calcium tellurite (CaTeO$_{3}$) in Pnma, orthorhombic
functional: a hybrid's calculation of manganese's light (HSE06 ΔSCF on r²SCAN+U's structure, scaled to measurement)
photon energy of Mn(II) emission: 1.91 eV

zincospiroffite (O$_{8}$Te$_{3}$Zn$_{2}$)
functional: a hybrid's calculation of manganese's light (HSE06 ΔSCF on r²SCAN+U's structure, scaled to measurement)
photon energy of Mn(II) emission: 1.67 eV